Simulation summary

Cd1 Hg1 Te3 Zn1 in P3m1, trigonal, neutral Zn-on-Hg antisite defect (Zn_Hg) (site 1 of 2), cell size N_atoms = 36 by HISS => calculated widest gap near the Fermi level 1.272 eV, calculated gap between filled and empty levels 1.272 eV
KLi2F3 in I4/mmm, neutral F vacancy (4-fold site), 54-atom cell by r²SCAN+D3(BJ) => calculated widest gap near the Fermi level 5.930 eV, calculated gap between filled and empty levels 1.521 eV
Pb5SSe3Te in Cm, neutral Pb vacancy (next to 2 S, 3 Se and 1 Te), 30-atom cell by optB88-vdW => calculated widest gap near the Fermi level 0.819 eV, calculated gap between filled and empty levels 0.000 eV
YInO3 in P63cm, La substituting for Y (site 2 of 2), 1 in 6 by HSE06 hybrid DFT => calculated widest gap near the Fermi level 3.609 eV, calculated gap between filled and empty levels 3.609 eV [observed: undoped YInO3 (P63cm): band gap = 3.8 eV (powder, diffuse reflectance edge)]
In5AlP3Sb3 in Cm by HSE06 hybrid DFT => calculated widest gap near the Fermi level 0.561 eV, calculated gap between filled and empty levels 0.561 eV
Lu4 O12 Zr3 in P1, triclinic, substitutional Sc impurity at the Lu site (Sc_Lu) (site 4 of 4), doped with 25% scandium by HSE06 hybrid DFT => calculated widest gap near the Fermi level 5.977 eV, calculated gap between filled and empty levels 5.977 eV
Ag1 Cu1 Ge1 Hg1 Se4 in I-4, tetragonal, neutral vacant Ge site (Vac_Ge), cell size N_atoms = 32 by HSE06 hybrid DFT => calculated widest gap near the Fermi level 0.614 eV, calculated gap between filled and empty levels 0.000 eV
Br6 Po1 Rb2 in I4/m, tetragonal, substitutional Te impurity at the Br site (Te_Br) (3-fold site), substituted fraction x = 1/24 by HSE06 hybrid DFT => calculated widest gap near the Fermi level 1.518 eV, calculated gap between filled and empty levels 1.518 eV, net spin moment of the cell 1 μB, largest spin moment on one atom 0.594 μB